Calculated properties

crystal; symmetry; system; lab value; method; remark; result
CuH2N; I-4; under 2 GPa pressure; -; PET-OMat-S (machine-learned potential); -; volume 10.2 Å³ per atom
ZrO2; I4_1/amd; in the TiO2 lattice; -; SCAN; -; conduction-band effective mass 0.48 m_e
wurtzite AlN; -; -; shear modulus = 130.8 GPa, Young's modulus = 330 GPa (hexagonal), C11 = 411 GPa (wurtzite, single crystal, Brillouin scattering), C12 = 140 GPa, C13 = 100 GPa (wurtzite, 300 K); r²SCAN; -; "Hill-averaged shear modulus G_H 132.9 GPa; Young's modulus E in the Hill approximation 329.3 GPa; elastic stiffness constant C11 408.5 GPa; elastic stiffness constant C12 138.3 GPa; elastic stiffness constant C13 105.0 GPa"
SC16 GaAs; -; under 4 GPa pressure; GaAs (F-43m) at ambient pressure: highest zone-centre phonon = 269 cm⁻¹ (far-infrared ellipsometry); GFN1-xTB (tight binding); without LO-TO splitting; ω_max(Γ) 244 1/cm
Li2GeO3; Cmc2_1; -2.4% equibiaxial strain in (001), other strain components zero; unstrained Li2GeO3 (Cmc21): optical gap = 6.0 eV; HSE06@PBE; -; theoretical minimum vertical band gap 5.715 eV
Hf4Sn2SiGeO16; P-4m2; -1.6% uniaxial strain along [110]; -; PBEsol; -; "strain-induced change in total energy 0.976 meV atom⁻¹; uniaxial stress σ (positive in tension) -1.508 GPa"
Nb2CN; R-3m; +1.5% biaxial strain in the (10-10) plane, other dimensions held; -; PBE; -; "D(E) averaged from about 0.2 eV below to about 0.2 eV above E_F 0.315 states/eV per atom; ⟨v_F⟩ 7.092 10⁵ m/s"
VSnSe4; -; atomically thin sheet, in-plane uniaxial ε = +0.5%, ⊥ shortest lattice translation; -; SevenNet-l3i5 (machine-learned potential); -; "strain-induced change in total energy 0.131 meV atom⁻¹; uniaxial stress (tension positive) 0.207 N/m"
LiAgF2; Pmn2_1; -; -; PBE; -; volume 13.6 Å³ per atom
MoSiC2; P-4m2; -; -; PBEsol; -; "total DOS at the Fermi energy 0.679 states/eV per atom; ⟨v_F⟩ 3.972 10⁵ m/s"
fcc Cu; -; -; volume = 11.49 Å³/atom (180 K, diffraction); CHGNet 0.3.0 (machine-learned potential); -; volume 11.8 Å³ per atom
BaSrTiZrO6; F-43m; -; -; PBE; -; theoretical minimum vertical band gap 2.364 eV
PtSTe; P-6m2; -; -; PBE+D3(BJ); -; D(E) averaged from about 0.2 eV below to about 0.2 eV above E_F 0.565 states/eV per atom
Ru4GeSi3; R3; -; -; SevenNet-0 (machine-learned potential); -; volume 13.6 Å³ per atom
PtSSe; P-3m1; P-3m1 order with 12% unlike pairs; -; PBE+D3(BJ); doubtful; D(E) averaged from about 0.4 eV below to about 0.4 eV above E_F 0.208 states/eV per atom
ZrGeO4; Cmmm; -; -; PBEsol; -; "hole effective mass m_h* harmonically averaged over directions 1.697 m_e; Hill-averaged shear modulus G_H 107.0 GPa; Young's modulus E in the Hill approximation 275.9 GPa"